Computed values

cubic Rb in Im-3m
functional: DFT-r2SCAN
remark: At 298 K the displacement of Rb is too large for harmonic theory to hold
phonon cut-off frequency ν_max: 48 cm⁻¹
average phonon wavenumber: 31 cm⁻¹
Θ_D from the first moment of the phonon DOS: 59 K
largest gap in the vibrational density of states (VDOS): 0 cm⁻¹
phonon zero-point energy E_ZP: 5.8 meV per atom
heat capacity per unit mass at constant volume and 298 K: 0.291 J g⁻¹ K⁻¹
lab value: Debye temperature 56 K (compiled low-temperature limit)

rhombohedral BaSeF6 in R-3m
functional: DFT-r2SCAN
remark: has imaginary modes
electronic dielectric constant: 2.72
refractive index: 1.65
optical anisotropy Δn: 0.057
reflectivity below the band gap: 0.060
electronic polarizability volume: 10.3 Å³ per formula unit
max. polar LO freq.: 530 cm⁻¹